Calculated properties

compound & symmetry & case & method & remark & result & measured \\
\hline
indium monophosphide & - & complex of a Sn substitutional on In and an In vacancy & HSE06 & Sn_In–v_In(+1) can rearrange into a lower defect; Sn_In–v_In can rearrange into a lower defect; shallow levels aren't counted & highest charge state in which the defect is stable 1 e & - \\
YbNi$_{4}$Au & #216 & (100) surface plane, terminated by half a plane of Au, with 2 Ni beneath & r2SCAN & - & mean in-plane tensile surface stress 1.0 N/m & - \\
GdMn$_{0.75}$Ti$_{0.25}$O$_{3}$ & #62 & random substitutional alloy & r²SCAN+U & - & formation energy from the elements -3.17 eV per atom & - \\
barium tetragermanate & #150 & - & r2SCAN & - & atomic volume 13.3 Å³/atom & BaGe4O9 (P3): volume = 13.17 Å³/atom (diffraction) \\
MgAl$_{2}$SiN$_{4}$ & #121 & Si vacancy & r²SCAN with HSE06 band edges & further charges may be stable & PL FWHM (300 K, electron capture, initial charge +2) 0.60 eV & - \\
Sr5V3O12F & P63/m & La on Sr's site, site 4f at 1/3 2/3 0.0 & r²SCAN with HSE06 band edges & further charges may be stable & photoluminescence linewidth at 300 K for recombination of a valence-band hole with the defect in charge state 0 0.47 eV & - \\
Hf5Ge0.75Sn2.25 & P63/mcm & random alloy & r2SCAN & - & average first-neighbour Hf–Ge interatomic distance 2.88 angstrom; average first-neighbour Hf–Sn interatomic distance 2.97 angstrom; mean separation between nearest-neighbor germanium atoms 3.39 angstrom; average first-neighbour Ge–Sn interatomic distance 3.39 angstrom; mean separation between nearest-neighbor tin atoms 3.34 angstrom & - \\
IrO2 & P42/mnm & neutral Ir vacancy, Ir-rich & r2SCAN & - & formation enthalpy 3.92 eV & - \\
Ag$_{2}$GaBSe$_{4}$ & #82 & (101) surface plane, Ag-terminated, with Se and Ag beneath, from the bulk band edges & HSE06 & - & VBM depth below vacuum 5.56 eV & - \\
Sr$_{2}$BiV$_{3}$O$_{11}$ & #2 & (100) surface plane, terminated by half a plane of O, with O, half a plane of O and V beneath & r2SCAN & - & outward shift δz of outer O atoms with respect to mid-slab -0.18 angstrom & - \\
monoclinic hafnium dioxide & - & complex of a Lu substitutional on Hf and a Ti substitutional on Hf & HSE06 & - & (−/2−) double acceptor level above the valence band 4.05 eV; (−/2−) double acceptor level below the conduction band 1.63 eV; (2−/3−) triple acceptor level above the valence band 5.53 eV; (2−/3−) triple acceptor level below the conduction band 0.15 eV & - \\
hafnium(IV) silicate & #141 & complex of a F substitutional on O and a Hf vacancy & PBE0 & v_Hf(-4) may not be converged & binding energy of the complex (energy cost of separating the pair) for (F$_{\mathrm{O}}$–V$_{\mathrm{Hf}}$)$^{3-}$ from F$_{\mathrm{O}}^{+}$ + V$_{\mathrm{Hf}}^{4-}$ 2.51 eV & - \\
Na$_{2}$HgO$_{2}$ & #139 & Na self-interstitial & HSE06 & further charges may be stable & (+/0) donor level above the valence band 2.73 eV; (+/0) donor level below the conduction band 0.23 eV & - \\
Mg4SnSe6 & Cc & V on Sn's site & r²SCAN+rVV10 with HSE06 band edges & - & PL FWHM (300 K, electron capture, initial charge +1) 0.35 eV & - \\
MnCo4Ge6 & I-42m & (101) surface, ending in half a plane of MnGe over Ge & r2SCAN & - & γ$_{surf}$ 1.43 J m-2 & - \\
C$_{2}$H$_{5}$NaO$_{6}$P$_{2}$Zn & #14 & S substitutional on O, 4e site (0.43, 0.08, 0.14) & HSE06 & - & (+/0) donor level above the valence band 0.74 eV; (+/0) donor level below the conduction band 5.83 eV & - \\
potassium hydrogen phosphoramidate & #14 & (010) surface plane, terminated by 3 O, with PH$_{3}$ beneath, from the bulk band edges & r2SCAN & - & VBM depth below vacuum 6.88 eV & - \\
beta-CdP2 & P43212 & As on P's site, site 8b at 0.19 0.71 0.43, in the growth that favours it most & r²SCAN with HSE06 band edges & - & defect formation energy ΔH$_{D}$,q (q = 0, E$_{F}$ = E$_{V}$) 0.12 eV & - \\
Cu$_{3}$Sb$_{0.75}$As$_{0.25}$S$_{4}$ & #121 & random substitutional alloy & r2SCAN & The semilocal gap was 0.08 eV narrower at other k-points than at the end members' valleys, so the gap is too wide by about that & average first-neighbour Sb–S interatomic distance 2.43 angstrom; average first-neighbour As–S interatomic distance 2.29 angstrom & - \\
AsP$_{3}$ & #6 & - & r²SCAN+rVV10 & - & atomic volume 17.9 Å³/atom & - \\
CuSc$_{0.367}$Al$_{0.633}$O$_{2}$ & #194 & random substitutional alloy & r2SCAN & - & formation energy from the elements -2.36 eV per atom & - \\
Ba$_{2}$YFe$_{3}$O$_{8}$ & #123 & (101) surface plane, O-terminated, with BaFe beneath, from the bulk band edges & r²SCAN+U & - & EA 2.40 eV & - \\
dysprosium(III) oxide & #206 & Cr substitutional on Dy, site at 0 0 0, multiplicity 8, Wyckoff letter a & HSE06 & - & zero-phonon transition energy for electron capture by the q = +1 defect 4.15 eV; E$_{rel}$ (e⁻ capture at q = +1) 1.13 eV; mean phonon energy E$_{ph}$ for capture of an electron by the +1 charge state 68 meV; lower bound on the electron–phonon coupling strength (Huang–Rhys S) for electron capture at defect charge +1 16.7; classical nonradiative multiphonon (NMP) barrier for electron capture in charge state +1 2.01 eV; luminescence peak if a centre of charge +1 captures an electron radiatively 3.02 eV & - \\
Te2O3F2 & P-1 & N on O's site, site 2i at 0.39 0.15 0.07, in the growth that favours it most & r²SCAN+rVV10 with HSE06 band edges & further charges may be stable & ΔH$_{f}$ (E$_{F}$ = E$_{VBM}$ + E$_{g}$/2) 2.66 eV & - \\